Computed values

We ran r2SCAN on Pd5InTe (P4/mmm) and found that its formation energy is -0.44 eV atom⁻¹.
We ran HSE06 on K2NaCl3 (P-3m1) and found that its formation energy is -2.02 eV atom⁻¹.
We ran r2SCAN on YCo$_{3}$B$_{2}$ (P6/mmm) and found that its formation energy is -0.40 eV atom⁻¹.
When MgNiF$_{6}$ (Fm$\bar{3}$m) is calculated with r2SCAN, the formation energy is -2.45 eV atom⁻¹.
We ran r2SCAN on orthorhombic zinc tin nitride (Pna2$_{1}$) and found that its formation energy is -0.08 eV atom⁻¹.
We ran r2SCAN on Ti3Pd2 (P4/mmm) and found that its formation energy is -0.44 eV atom⁻¹.
We ran r²SCAN+U on PbCuAsO$_{4}$ (P$\bar{1}$) and found that its formation energy is -1.33 eV atom⁻¹.
When Zr$_{6}$Rh$_{7}$Al$_{16}$ (Fm$\bar{3}$m) is calculated with r2SCAN, the formation energy is -0.90 eV atom⁻¹.
We ran r2SCAN on Ta$_{2}$Mo (P4/nmm) and found that its formation energy is -0.09 eV atom⁻¹.
When Nb5W4 (I4/mmm) is calculated with r2SCAN, the formation energy is -0.04 eV atom⁻¹.
When Nb$_{6}$SiC$_{3}$ (P2$_{1}$/m) is calculated with r2SCAN, the formation energy is -0.53 eV atom⁻¹.
We ran r2SCAN on TbFe₄Al₈ intermetallic (No. 139) and found that its formation energy is -0.38 eV atom⁻¹.
We ran r²SCAN+U on Mn2Ti3O8 (C2/m) and found that its formation energy is -2.91 eV atom⁻¹.
When YAlO3 (Pnma) is calculated with r²SCAN0, the formation energy is -3.71 eV atom⁻¹. Measurements on it find a formation enthalpy of -1813.4 kJ/mol (perovskite, 298 K).
We ran r2SCAN on orthorhombic dicalcium silicide and found that its formation energy is -0.55 eV atom⁻¹. Experimentally, it has a formation enthalpy of -168 kJ/mol (powder, 298 K, Knudsen effusion mass spectrometry and microbalance).
When La$_{3}$RhSe$_{2}$ (I4/mmm) is calculated with r2SCAN, the formation energy is -1.73 eV atom⁻¹.
We ran PBEsol on CaAgSn (P$\bar{6}$m2) and found that its formation energy is -0.56 eV atom⁻¹.
When La2Ti2O7 (C2/m) is calculated with r2SCAN, the formation energy is -3.55 eV atom⁻¹.
When hexagonal C40 titanium disilicide is calculated with r2SCAN, the formation energy is -0.50 eV atom⁻¹. In experiments on TiSi2 (Fddd), the formation enthalpy is -160 kJ/mol (mass spectrometry).
When Ga$_{3}$Te (R$\bar{3}$m) is calculated with PBEsol, the formation energy is -0.04 eV atom⁻¹.
We ran r2SCAN on NbN (niobium mononitride) (P$\bar{6}$2m) and found that its formation energy is -1.34 eV atom⁻¹. Experimentally, NbN (phase not stated) has a formation enthalpy of -59 kcal/mol (298 K).
When NiP$_{2}$O$_{6}$ (nickel(II) metaphosphate) (C2/c) is calculated with r²SCAN+U, the formation energy is -2.22 eV atom⁻¹.
When Tb$_{5}$Ru$_{2}$Te$_{2}$ (Cmcm) is calculated with r2SCAN, the formation energy is -0.90 eV atom⁻¹.
We ran r2SCAN on Ti5VFe4 (P4/mmm) and found that its formation energy is -0.17 eV atom⁻¹.